First-principles data

* hexagonal HfNbCGa (space group P6₃mc): DFT (PBEsol) (remark: without LO-TO splitting) highest-frequency Γ mode without LO–TO splitting 635 1/cm
* triclinic BaAg₂GeSSe₃ (space group P1), -2% [100] uniaxial strain: PET-OMat-S (machine-learned potential) (remark: without LO-TO splitting) highest-frequency Γ mode without LO–TO splitting 350 1/cm
* ZrSe3 (space group P21/m): r²SCAN+D3(BJ) (remark: without LO-TO splitting) highest-frequency Γ mode without LO–TO splitting 304 1/cm; vs observed: highest zone-centre phonon 302 cm⁻¹ (298 K, Ag mode, Raman)
* monoclinic SrP₄ (space group P2₁/c): DFT (PBEsol) (remark: without LO-TO splitting) highest-frequency Γ mode without LO–TO splitting 473 1/cm
* HfTi2Cu2NiAl3 (space group Amm2): MACE-MPA-0 (machine-learned potential) (remark: without LO-TO splitting) highest-frequency Γ mode without LO–TO splitting 346 1/cm
* tetragonal NdIrSi₃ (space group I4mm), constrained to the NdCoSi₃ lattice: DFT (PBEsol) (remark: without LO-TO splitting) highest-frequency Γ mode without LO–TO splitting 470 1/cm
* epsilon-indium monoselenide: HSE06+D3 (remark: without LO-TO splitting) highest-frequency Γ mode without LO–TO splitting 230 1/cm; vs observed: highest zone-centre phonon 226 cm⁻¹ (Raman scattering)
* tetragonal CoCu₂SiSe₄ (space group I4̄2m): DFT (PBEsol) (remark: not the ground state; without LO-TO splitting) highest-frequency Γ mode without LO–TO splitting 363 1/cm